First-principles data

Within r2SCAN, gallium indium nitride (Ga4In3N7) in R3m, rhombohedral is found to have a C33 of 347.6 GPa, a C44 of 61.98 GPa, a Poisson's ratio from the Hill-averaged bulk and shear moduli of 0.299, a HV (empirical estimate) of 11.52 GPa, a polycrystalline longitudinal sound velocity of 6.394 km s⁻¹ and a S-wave velocity of the polycrystalline material of 3.423 km s⁻¹.

cesium beryllium iodide (CsBe2I5) in C2, monoclinic was studied in PBEsol, where its incompressibility equals 10 GPa.

Within SCAN, AgBGeSe4 in I-4, tetragonal is found to have a median photon energy hν for optical transitions of 4.608 eV.

Within HSE06+D3, CH4P2Se in P21212 (at 0.5 GPa) is found to have a calculated direct gap Eg,dir of 2.059 eV.

Within r2SCAN-L, cadmium(II) oxide (CdO) in Pm-3m, cubic is found to have an average volume per atom of 12.4 Å^3/atom. Experimentally, CdO (Fm-3m) has a volume of 12.95 Å³/atom (diffraction).

nickel germanide (Ni5Ge) in Cmmm, orthorhombic was studied in PBEsol, where its calculated bandgap energy equals 0.00 eV.

Within HSE06, GeHfMg2O6 in R3, rhombohedral (R3 configuration, 23% heteroatomic pairs) is found to have a ΔEf of -2.70 eV atom⁻¹.

Ag2AsO6P in C2/m, monoclinic was studied in HSE06, where its calculated bandgap energy equals 3.00 eV.

Be2Ge2P3Sb in C2 was studied in r2SCAN, where its conduction-band effective mass equals 0.34 m_e.

Within r2SCAN+rVV10, the Li-Ag compound LiAg4 in Immm, orthorhombic is found to have a near-Fermi-level density of states (DOS, window half-width ≈ 0.2 eV) of 0.249 states/eV per atom.

tetradymite (Bi2STe2) in R-3m, rhombohedral ([1-100], [0001] shear strain component = +4.5%) was studied in r2SCAN+D3(BJ), where its strain energy equals 2.526 meV atom⁻¹ and its τ equals 0.490 GPa.

ordered Hg0.8Zn0.2Se0.8Te0.2 in Imm2, orthorhombic was studied in SevenNet-l3i5 (machine-learned potential), where its incompressibility equals 43 GPa.